Calculated properties

PET-OMat-S (machine-learned potential) gives FeCoB (Ima2) (-3% biaxial strain in the (001) plane, other dimensions held) a total energy per atom referenced to zero strain of 27.56 meV per atom and a mean biaxial stress (tension positive) of -17.31 GPa. DFT-r2SCAN predicts that GaVO₄ (gallium vanadate) (Cmmm) has a conduction-band effective mass of 0.79 m₀. PET-OMAD-S (machine-learned potential) gives MgCrO₄ (magnesium chromate) (Cmcm) (+2% uniaxial strain along [001]) an average volume per atom of 12 A^3/atom. In experiments on unstrained MgCrO4 (Cmcm), the volume is 11.78 Å³/atom (diffraction). DFT-PBEsol predicts that face-centered cubic platinum (remark: doubtful) has a B0 of 293 GPa. When it is measured, the bulk modulus is 278.3 GPa (300 K). DFT-PBE predicts that PdNi (Pmmn) (no spin) has an average volume per atom of 13 A^3/atom. DFT-PBE gives BaMgF₄ (barium magnesium fluoride) (R-3m) an average volume per atom of 15 A^3/atom. In the lab, BaMgF4 (Cmc21) shows a volume of 14.50 Å³/atom (200 K, diffraction). MACE-MPA-0 (machine-learned potential) predicts that TiCd (R-3m) has a structural energy difference relative to the P4/nmm form of 184.1 meV per atom. PBE+U predicts that Ba₆ZnV₂O₁₂ (C2/m) has a largest local magnetic moment (spin contribution) of 0.000 μB. SCAN gives WSTe (P-3m1) (P-3m1 order with 15% unlike pairs) (remark: doubtful: it includes the strain energy of another functional's geometry) an energy measured from that of the P-3m1 ordering with an unlike-pair fraction of 10% of 3.659 meV per atom. DFT (LDA) gives WReTe₄ (Cm) an average DOS within approximately ±0.2 eV of the Fermi level of 0.370 states/eV per atom. DFT-r2SCAN predicts that Hf₆CN₃ (Pm) (+1.5% biaxial strain in the (100) plane, other dimensions held) (remark: doubtful) has a total energy per atom referenced to zero strain of 10.12 meV per atom. DFT-r2SCAN predicts that B₆N₅Sb (R32) has a calculated band gap of 1.2 eV. DFT-PBEsol gives InAlP2 (P3m1) (+2% uniaxial strain along [1-100]) a conduction-band effective mass of 0.39 m₀. DFT-HSE06 gives a sheet of SnSb2Te4 (-0.8% biaxial strain in its plane) a calculated direct gap Eg,dir of 1.022 eV. DFT (LDA) predicts that NbBGe2 (P3m1) has an average volume per atom of 16 A^3/atom. PET-OMat-S (machine-learned potential) gives Al₂B₂N₃P (P3m1) a B0 of 189 GPa. DFT-PBEsol predicts that K2InGaCl6 (Fm-3m) (on the lattice of K2AuGaCl6) (remark: doubtful) has a mean distance between the indium site and the 6 closest atoms of 2.658 Å. PET-OMAD-S (machine-learned potential) predicts that YSc₂AlN₄ (Cm) (+1.5% biaxial strain in the (100) plane) has a total energy per atom referenced to zero strain of 6.371 meV per atom and a mean biaxial stress (tension positive) of 5.912 GPa. SevenNet-l3i5 (machine-learned potential) predicts that Pb₃ZrSn₂O₉ (Amm2) has an enthalpy of formation of -1.7 eV atom⁻¹. PBE0@PBE gives Ge₃Si₁₃ (Cm) (+2% uniaxial strain along [100], other dimensions held) a calculated direct gap Eg,dir of 1.766 eV. DFT (LDA) gives Zr₂S₃Te (P3m1) a calculated band gap of 0.0 eV. DFT-PBE predicts that Zn₂Sc₂O₅ (P6₃/mmc) (-0.75% biaxial strain in the (11-20) plane) has an average volume per atom of 13 A^3/atom. PBE+D3(BJ) gives Mo₃SnS₄Se₄ (Pmm2) a maximum first-shell bond length around selenium of 2.719 Å. HSE06@PBE predicts that a 2D form of WSSe (remark: doubtful) has a conduction band minimum below the vacuum level of 2.9 eV.